revTPSS gives NbZrHf2O8 [Pmm2] (remark: doubtful) a DOS within ~0.4 eV of E_F of 0.253 states/eV per atom. DFT (PBE) gives NaCsSe [P4/nmm] a unit-cell parameter a of 5.030 angstrom, a length of lattice vector c of 8.228 angstrom, a crystallographic density D_x of 3.747 g/cm^3 and a nearest-neighbor distance averaged over all atoms of 3.246 angstrom. As measured, it has a = 4.99, c = 8.087 Å (diffraction). GLLB-SC gives AlGa3N4 [Cm] (+2.4% [001] uniaxial strain, lateral dimensions fixed) a theoretical E_gap of 3.66 eV. As measured, AlGa3N4 (alloy, P63mc) has a band gap of 3.95 eV (film, 106 nm, 300 K, spectroscopic ellipsometry). DFT (PBE) gives GaCrLa [P21/c] a magnetic moment of 0.00 μB/atom. DFT (PBEsol) predicts that Ta3VS10 [P4mm] has a magnetic moment of 0.06 μB/atom. DFT (PBE) gives SnZn3Ag3Ge [Pm] (lattice parameters set to Pd3Zn3SnGe values) a DOS within ~0.2 eV of E_F of 0.299 states/eV per atom. PW91 predicts that Sn2Zn3Pt3 [R3m] has a DOS within ~0.2 eV of E_F of 0.303 states/eV per atom. PBEsol+D3(BJ) gives cinnabar (HgS) [P3221] a harmonic average of the effective mass of holes over crystal directions of 0.759 mₑ. DFT (PBEsol) gives VWN2 [Pmn21] (+1.5% biaxial strain in the (001) plane) a DOS within ~0.2 eV of E_F of 0.636 states/eV per atom, an E_strain of 4.332 meV per atom and an average in-plane normal stress (+ tensile, − compressive) of 4.230 GPa. DFT (PBEsol) gives ZnHgMg2Te4 [Cm] a lowest Γ-point phonon frequency excluding acoustic modes (imaginary reported as negative) of 25.03 1/cm. HSE06+D3(BJ) predicts that In2BPAs2 [I-4m2] has a theoretical E_gap of 0.51 eV. DFT (PBEsol) gives MnNi [P4/mmm] (lattice parameters set to NiPt values) a theoretical E_gap of 0.00 eV. Experiment gives unstrained MnNi (L1_0, P4/mmm) a band gap of 0 eV (a metal, no gap). PET-OMAD-S (machine-learned potential) predicts that Pb3PSb [Pmm2] has an E_form of 0.20 eV atom⁻¹. DFT (PBEsol) predicts that TiHfBa2O6 [Fm-3m] has an E_form of -3.35 eV atom⁻¹. MACE-MPA-0+D3(BJ) (machine-learned potential) predicts that WMo3S5Se3 [P3m1] (biaxially strained by +1.6% in the (0001) plane) has a cell volume per atom of 19.0 Å³/atom. revPBE predicts that Zn2SSe [P-4m2] (+3% (001) biaxial strain, out-of-plane dimension fixed) has a theoretical E_g (direct) of 1.368 eV.